Simulation summary

Q: What does PBEsol give for L12 GaFe3 (+0.75% (001) biaxial strain)?
A: The DOS near E_F (about ±0.2 eV) is 0.512 states/eV per atom, the ⟨v_F⟩ is 2.624 10⁵ m/s, the spin polarization near the Fermi level is -13.07 %, the largest atomic spin magnetic moment is 2.320 μ_B, the energy difference ΔE with respect to the unstrained lattice is 0.300 meV per atom and the mean in-plane stress (negative in compression) is 0.586 GPa.
When unstrained GaFe3 (Fm-3m) is measured, the ordered moment is 1.5 μB (for Fe, 298 K, site A).

Task: estimate the HSE06@PBE result for monoclinic SnHfGe4Si2O16 (space group C2/m) (+4.5% shear deformation between [001] and [010]).
Answer: calculated min. direct gap 4.006 eV

Task: estimate the PBEsol result for orthorhombic cobalt nickel boride Co3Ni5B4 (space group Amm2) (-1% (001) biaxial strain).
Answer: DOS near E_F (about ±0.4 eV) 0.906 states/eV per atom, spin polarization near the Fermi level -17.94 % and largest atomic spin magnetic moment 0.627 μ_B

Task: estimate the PBE+U result for cubic Pd4Mn3O6F6 (space group I-43m).
Answer: calculated E_g sampled on the k-grid (possibly larger than the full-zone gap, set to 0 when less than 0.1 eV) 0.00 eV

Task: estimate the LDA result for rhombohedral ordered Ge2.5Si0.5N4 (space group R-3m) (uniaxial [1-100] strain of -2.4%).
Answer: atomic volume 9.2 Å^3/atom

Q: What does optB88-vdW give for cubic Mn-Zn compound MnZn3 (space group Pm-3m)?
A: The calculated band gap is 0.00 eV.

Task: estimate the rigid-ion Morse (force field) result for perovskite magnesium metagermanate (space group Pnma) (+1% (001) biaxial strain).
Answer: atomic volume 9.5 Å^3/atom
In the lab, unstrained MgGeO3 (C2/c) shows a volume of 10.88 Å³/atom (293 K, diffraction).

Task: estimate the PBE+D3 result for α-NaFeO2-type sodium indate.
Answer: calculated band gap 1.88 eV
When it is measured, the band gap is 3.9 eV (powder).

Task: estimate the PBE result for monoclinic cadmium zinc oxide CdZn5O6 (space group Cm) (+1.6% (100) biaxial strain).
Answer: atomic volume 13.2 Å^3/atom

Q: What does PBEsol give for antiperovskite SnCa3O?
A: The lattice parameter along the a axis is 4.773 angstrom, the crystal density is 3.893 g/cm³, the avg. NN distance r_NN is 2.584 angstrom, the shortest Sn–neighbor distance in the first coordination shell is 3.375 angstrom and the longest Sn bond length in the first coordination shell is 3.375 angstrom.
In experiments on it, a = 4.834 Å (antiperovskite).

Q: What does PBE+D3(BJ) give for hexagonal ReWS2Se2 (space group P-6m2) (at 6 gigapascals) (remark: doubtful)?
A: The Fermi-level density of states is 0.456 states/eV per atom.

Task: estimate the MACE-MPA-0 (machine-learned potential) result for tetragonal Mn2YGe2C (space group P4/mmm) (remark: without LO-TO splitting).
Answer: highest phonon wavenumber at q = 0 (without LO–TO splitting) 490 cm⁻¹

Q: What does optB88-vdW give for Hf2Ta3WC6 (space group Cm)?
A: The DOS near E_F (about ±0.4 eV) is 0.320 states/eV per atom.

Q: What does PBE give for InGa2BN4 (space group P3m1)?
A: The lattice parameter along the a axis is 3.164 angstrom, the lattice constant c is 10.46 angstrom, the crystal density is 5.882 g/cm³ and the avg. NN distance r_NN is 1.833 angstrom.

Q: What does PBEsol give for orthorhombic Ta-Ir-V compound TaIrV (space group Pnma)?
A: The enthalpy of formation is -0.22 eV per atom.

Task: estimate the r2SCAN result for L11 PtCo (remark: doubtful: it includes the strain energy of another functional's geometry).
Answer: enthalpy of formation -0.07 eV per atom
Experiment gives PtCo (P4/mmm) a formation enthalpy of -25 kJ/mol (thermochemical compilation).

Task: estimate the LDA result for rhombohedral indium gallium aluminum arsenide In2GaAlAs4 (space group R3m) (uniaxial [0001] strain of -1.5%).
Answer: atomic volume 24.7 Å^3/atom

Task: estimate the r²SCANh result for orthorhombic Be4SnSSe4 (space group Imm2).
Answer: calculated band gap 0.74 eV

Task: estimate the rVV10 result for a sheet of Al2Bi2As3Br3 (remark: without LO-TO splitting).
Answer: highest phonon wavenumber at q = 0 (without LO–TO splitting) 450 cm⁻¹

Task: estimate the PBE result for AgAu2 (space group Cmcm) (-1% biaxial strain in the (001) plane).
Answer: atomic volume 17.8 Å^3/atom

Q: What does PBEsol give for Ca3NiReSe7 (space group I4mm) (at 1.5 GPa)?
A: The calculated band gap is 0.00 eV.

Q: What does HSE06 give for tetragonal scandium titanium tantalum oxide ScTiTaO6 (space group P42nm)?
A: The calculated band gap is 3.77 eV.

Task: estimate the AM05 result for orthorhombic ordered AlP0.75As0.25 (space group Amm2).
Answer: directionally averaged hole effective mass (harmonic mean) 0.298 m_0

Q: What does PBE give for monoclinic Co2Pd2GeSi3 (space group Pm)?
A: The enthalpy of formation is -0.47 eV per atom.